When Eu1 K1 Na1 O5 Ta1 (P4/nmm, tetragonal) is calculated with r2SCAN, the average partial charge on potassium by Bader partitioning is 0.85 e, the average partial charge on sodium by Bader partitioning is 0.87 e, the average partial charge on europium by Bader partitioning is 2.10 e, the average partial charge on tantalum by Bader partitioning is 2.83 e and the average partial charge on oxygen by Bader partitioning is -1.33 e.
We ran r2SCAN on Ag9 Al2 La3 (Immm, orthorhombic) and found that its real dielectric function ε_1(633 nm) is -11 and its ε_2 at 633 nm is 16.
When Ca2 N2 Ni1 (C2/m, monoclinic) is calculated with r2SCAN, the average volume per atom is 15.1 Å^3/atom. Experiment gives Ca2 N2 Ni1 (I4/mmm) a volume of 15.56 Å³/atom (297 K, diffraction).
When N1 S3 Sc8 Se4 (R-3m, rhombohedral) is calculated with r2SCAN, the heat of formation is -1.94 eV per atom.
We ran r2SCAN+U on Mn1 O8 Sb1 V2 (Cmmm, orthorhombic) and found that its average partial charge on manganese by Bader partitioning is 1.90 e, its average partial charge on vanadium by Bader partitioning is 2.25 e, its average partial charge on antimony by Bader partitioning is 3.12 e and its average partial charge on oxygen by Bader partitioning is -1.19 e.
We ran r2SCAN on Sb1 Y6 Zn2 (Immm, orthorhombic) and found that its plasma frequency ω_p is 1.48 eV, its rms Fermi velocity ⟨v_F²⟩^(1/2) is 2.04 ×10⁵ m/s, its ρλ is 49.4 ×10⁻¹⁶ Ω m², its min. plasma freq. is 1.22 eV, its ω_p,max is 1.72 eV and its ρ_0λ along the best axis is 41.8 ×10⁻¹⁶ Ω m².
When Sr2SnS3 (Immm) is calculated with r2SCAN+rVV10, the 44 component of the elastic stiffness tensor in Voigt notation is 19.8 GPa, the 55 component of the elastic stiffness tensor in Voigt notation is 56.1 GPa and the 66 component of the elastic stiffness tensor in Voigt notation is 20.6 GPa.
We ran r2SCAN+U on Br6 Ce1 K2 Rb1 (P21/c, monoclinic) and found that its computed band gap is 2.15 eV.
When melilite-type Ca2CoSi2O7 is calculated with r2SCAN+U shifted to the HSE06 gap, the static refractive index n(0) is 1.69, the electronic part of the relative permittivity (ε_el) is 2.86, the optical constant n at 589 nm is 1.71, the long-wavelength Δn is 0.001, the birefringence (λ = 589 nm) is 0.003 and the Abbe's number is 53. Experimentally, it has a refractive index of 1.6764 (at 589 nm, greatest principal value).
When B1 Mo1 Ta1 (Cmcm, orthorhombic) is calculated with r2SCAN (remark: metallic, and in good metals electrons carry most of the heat), the K/μ is 1.61, the P-wave velocity V_P is 6.48 km/s, the shear-wave speed c_s is 3.77 km/s, the Debye-averaged speed of sound is 4.19 km/s, the T_Debye is 533 K and the κ_L,min is 1.4 W/m-K.
When Mo1 Zn4 Zr5 (P4/mmm, tetragonal) is calculated with r2SCAN, the nearest-neighbour bond length d(Zr–Mo) is 2.85 Å and the nearest-neighbour bond length d(Zr–Zn) is 2.89 Å.
When C20H12Cl4N2O2 (P-1, triclinic) is calculated with r2SCAN+rVV10, the effective mass of electrons is 2.50 m_0.
When Ge1 Mg5 Ni6 (Immm, orthorhombic) is calculated with r2SCAN, the average volume per atom is 13.4 Å^3/atom.
When Ge1 K1 Np1 O5 (C2/c, monoclinic) is calculated with r2SCAN, the hole eff. mass (17° from bc-plane normal) is 12 m_0 and the hole effective mass along the b axis is 29 m_0.
We ran r2SCAN+rVV10 on SnGe2Te2Se (Cmc21) and found that its heat of formation is -0.06 eV per atom.
We ran r2SCAN on LaRhSbO (P4/nmm) and found that its average QTAIM atomic volume of La is 20.1 Å3, its average QTAIM atomic volume of Rh is 20.2 Å3, its average QTAIM atomic volume of Sb is 26.7 Å3 and its average QTAIM atomic volume of O is 13.7 Å3.
We ran r2SCAN on Eu3 Nb2 O9 Zn1 (P-3m1, trigonal) and found that its average partial charge on europium by Bader partitioning is 1.67 e, its average partial charge on zinc by Bader partitioning is 1.41 e, its average partial charge on niobium by Bader partitioning is 2.78 e and its average partial charge on oxygen by Bader partitioning is -1.33 e.
When CuC8H16S4Br (I4, tetragonal) is calculated with r2SCAN+rVV10, the effective mass of electrons is 1.60 m_0.
When Te2 Y7 Zn2 (Imm2, orthorhombic) is calculated with r2SCAN, the bulk modulus −V(∂P/∂V) is 58.2 GPa.
When Ni1 O6 Rh1 Ta1 (P42nm, tetragonal) is calculated with r2SCAN+U shifted to the HSE06 gap, the computed excess of the optical onset over the energy gap is 0.00 eV, the threshold energy for direct absorption of 10 per micrometer is 1.19 eV, the direct-transition absorption coefficient α(589 nm) is 46 per μm and the ideal solar cell efficiency for a 0.5 μm thick absorber with direct absorption only is 33.5 %.
When Au6 Ba2 Si3 (P-62m, hexagonal) is calculated with r2SCAN, the heat of formation is -0.48 eV per atom.
When V4W3Fe (P4/mmm) is calculated with r2SCAN, the average partial charge on vanadium by Bader partitioning is 0.75 e, the average partial charge on tungsten by Bader partitioning is -0.76 e and the average partial charge on iron by Bader partitioning is -0.72 e.
When Tl2Hg2UI6 (C2/m) is calculated with r2SCAN+rVV10 shifted to the HSE06 gap, the static refractive index n(0) is 2.28, the electronic part of the relative permittivity (ε_el) is 5.19, the optical constant n at 589 nm is 2.64, the long-wavelength Δn is 0.171, the birefringence (λ = 589 nm) is 0.404 and the threshold energy for direct absorption of 1 per micrometer is 1.92 eV.
When Rh2ZrAl (I4/mmm) is calculated with r2SCAN, the nearest-neighbour bond length d(Rh–Al) is 2.73 Å and the nearest-neighbour bond length d(Rh–Zr) is 2.73 Å.
We ran r2SCAN on Nb3 Ti1 (Fm-3m, cubic) and found that its average partial charge on titanium by Bader partitioning is 0.89 e and its average partial charge on niobium by Bader partitioning is -0.30 e.
When C16H30NiO6 (P-1, triclinic) is calculated with r2SCAN+rVV10, the electron effective mass along an axis tilted 21 degrees from [1−10] is 10 m_0 and the electron effective mass along an axis tilted 30 degrees from [11−1] is 19 m_0.
When Ge1 N1 Ni2 Sr2 (Immm, orthorhombic) is calculated with r2SCAN, the average QTAIM atomic volume of Sr is 19.5 Å3, the average QTAIM atomic volume of Ni is 17.3 Å3, the average QTAIM atomic volume of Ge is 26.8 Å3 and the average QTAIM atomic volume of N is 14.4 Å3.
When Ga1 Mo2 Ti3 (Cmmm, orthorhombic) is calculated with r2SCAN, the plasma frequency ω_p is 3.11 eV, the rms Fermi velocity ⟨v_F²⟩^(1/2) is 2.54 ×10⁵ m/s, the ρλ is 14.1 ×10⁻¹⁶ Ω m², the min. plasma freq. is 2.91 eV, the ω_p,max is 3.38 eV and the ρ_0λ along the best axis is 12.7 ×10⁻¹⁶ Ω m².
We ran HSE06 on La2 N4 Sr1 Th1 (Fmm2, orthorhombic) and found that its computed minimum direct band gap is 1.56 eV, its computed E_g^SOC is 1.27 eV and its computed smallest direct gap including spin–orbit coupling (SOC) is 1.27 eV.
When Nb1 Ru1 Ta2 (P4/mmm, tetragonal) is calculated with r2SCAN, the heat of formation is -0.31 eV per atom.
When Al1 P1 Te4 (P-42c, tetragonal) is calculated with r2SCAN+rVV10, the 11 component of the elastic stiffness tensor in Voigt notation is 46.1 GPa, the 12 component of the elastic stiffness tensor in Voigt notation is 1.7 GPa, the 13 component of the elastic stiffness tensor in Voigt notation is 11.6 GPa, the 33 component of the elastic stiffness tensor in Voigt notation is 25.2 GPa, the 44 component of the elastic stiffness tensor in Voigt notation is 9.2 GPa and the 66 component of the elastic stiffness tensor in Voigt notation is 1.8 GPa.
We ran r2SCAN on C2 Pd1 Sc4 (Cmcm, orthorhombic) and found that its zz component of the C electric-field-gradient tensor in its principal axis system is 0.50 ×10²¹ V/m² and its EFG asymmetry (C) is 0.66.